* HgMnSSe [Cm], on the lattice of HgZnSSe: PBEsol+DMFT largest paramagnetic-state d-shell local moment at long times 4.512 μB, maximum equal-time d-shell moment 4.555 μB
* Pd6Cu2B [No. 225], biaxially strained by +2% in the (001) plane: MACE-MPA-0 (machine-learned potential) V/N 14 Å3/atom
* YAlTa2O8 [No. 82]: MACE-MPA-0 (machine-learned potential) enthalpy of formation -3.2 eV per atom
* CsAcSe2 [No. 194], cell parameters taken from CsAcTe2: PBEsol Hill shear modulus 9.52 GPa, Young's modulus (Voigt–Reuss–Hill average) 22.71 GPa, elastic stiffness c11 36.74 GPa, elastic stiffness c12 6.61 GPa, elastic stiffness c13 0.65 GPa
* Cs2ZrClBr5 [I4mm]: TPSSh theoretical bandgap energy 3.7 eV
* B4P3As [No. 160]: r2SCAN enthalpy of formation -0.4 eV per atom
* Pd2PtCd2O8 [No. 12]: PBEsol photon energy at which the absorption coefficient reaches 10 μm⁻¹ 1.619 eV, reflectance R at λ = 589 nm 29.88 %, 589 nm refractive index 3.139, extinction coefficient at 589 nm 0.881, 193 nm refractive index 0.920, extinction coefficient at 193 nm 1.460
* PtNi7 [No. 65], biaxially strained by +2.4% in the (001) plane: r2SCAN total magnetic moment per atom 0.7 μB/atom
* FrAg2CuSe2 [No. 12]: HSE06 theoretical lowest direct bandgap 3.035 eV, Hill shear modulus 5.75 GPa, Young's modulus (Voigt–Reuss–Hill average) 14.72 GPa, ν_H 0.281, longitudinal sound speed in the polycrystalline material 1.907 km/s, shear sound speed (polycrystalline) 1.053 km/s
* In3Al3P5Sb [No. 156]: LDA (remark: doubtful: it includes the strain energy of another functional's geometry) enthalpy of formation -0.3 eV per atom
* BeAg2SiTe3S [No. 1]: r²SCANh theoretical bandgap energy 2.1 eV
* La4Pd3Rh [No. 2], P1 ordered phase, 25% dissimilar pairs: PBEsol density of states N(E) averaged over approximately E_F ± 0.4 eV 0.690 states/eV per atom, energy relative to the Cm ordering -4.485 meV/atom
* CuSe2Br6 [No. 2], under an applied pressure of 1 GPa: r²SCAN+D3(BJ) theoretical bandgap energy 0.0 eV
* Ni5GaP [No. 123]: PBEsol+DMFT largest paramagnetic-state d-shell local moment at long times 0.035 μB, maximum equal-time d-shell moment 0.993 μB, quasi-particle mass in units of the bare band mass 1.325
* PdTe2Br6 [No. 2]: HSE06+D3 (remark: doubtful: it relaxed to a cell whose proportions differ from the given one's by over 8%) bulk elastic modulus 7 GPa
* SrLiAs [No. 194]: PBEsol V/N 23 Å3/atom; vs measured: SrLiAs (Pnma): volume = 23.13 Å³/atom (295 K, diffraction)
* Y6NiGe2 [P-62m], +1% biaxial strain in the (10-10) plane: PBEsol density of states N(E) averaged over approximately E_F ± 0.2 eV 1.389 states/eV per atom, ΔE vs. the undeformed cell 1.251 meV/atom, mean in-plane stress (negative in compression) 0.838 GPa
* MoP2 (molybdenum diphosphide) [No. 205]: PBEsol enthalpy of formation 0.2 eV per atom
* Mg3Cu2Cd2P4 [P-3m1]: PET-OMat-S (machine-learned potential) Hill shear modulus 21.08 GPa, Young's modulus (Voigt–Reuss–Hill average) 57.61 GPa, elastic stiffness c11 121.4 GPa, elastic stiffness c12 82.69 GPa, elastic stiffness c13 43.07 GPa, elastic stiffness c33 89.36 GPa
* Sn2BO3Br [No. 150]: MACE-MPA-0 (machine-learned potential) V/N 20 Å3/atom
* FeCoMn [No. 62]: r2SCAN enthalpy of formation 0.5 eV per atom
* Na3Ba3As2Bi [No. 189]: MACE-MPA-0+D3(BJ) (machine-learned potential) enthalpy of formation -0.8 eV per atom
* CO2 (carbon dioxide) [No. 60]: r²SCAN+rVV10 (remark: doubtful) directional harmonic mean hole mass ⟨1/m_h*⟩⁻¹ 3.017 m_e
* Y2Ga3 [No. 63]: PET-OMat-S (machine-learned potential) (remark: without LO-TO splitting) highest-frequency Γ mode without LO–TO splitting 269 cm⁻¹
* MgBe3Ge4P8 [C2], -2.25% biaxial strain in the (001) plane: PBEsol (remark: doubtful: two programs disagree under PBEsol) ΔE vs. the undeformed cell 10.88 meV/atom
* MgZn4Se2Te3 [No. 160]: PBEsol+D3 directional harmonic mean hole mass ⟨1/m_h*⟩⁻¹ 0.251 m_e
* WCu3 [Pmmn], on the lattice of WNi3: r2SCAN mean nearest-neighbor separation 2.439 angstrom, mean distance d_avg of the 12 nearest atoms from the Cu site 2.536 angstrom
* CdZn4Se4Te [No. 160]: PET-OMat-S (machine-learned potential) V/N 26 Å3/atom
* antiperovskite Ba3SnO: LDA Hill shear modulus 29.27 GPa, Young's modulus (Voigt–Reuss–Hill average) 72.05 GPa, elastic stiffness c11 86.47 GPa, elastic stiffness c12 23.70 GPa, elastic stiffness c44 27.93 GPa, ν_H 0.231
* C10H12N2O8S2 [No. 2], under an applied pressure of 0.5 GPa: r²SCAN+rVV10 theoretical lowest direct bandgap 3.849 eV
* Y6As2SbBi3 [No. 12], uniaxially strained by -4.5% along [100]: PET-MAD-S 1.6 (machine-learned potential) V/N 28 Å3/atom
* MgGa2Te4 [No. 39]: r2SCAN density ρ 4.915 g/cm^3, mean nearest-neighbor separation 2.640 angstrom, length of lattice vector a 8.785 angstrom, length of lattice vector b 8.663 angstrom, cell length c 11.97 angstrom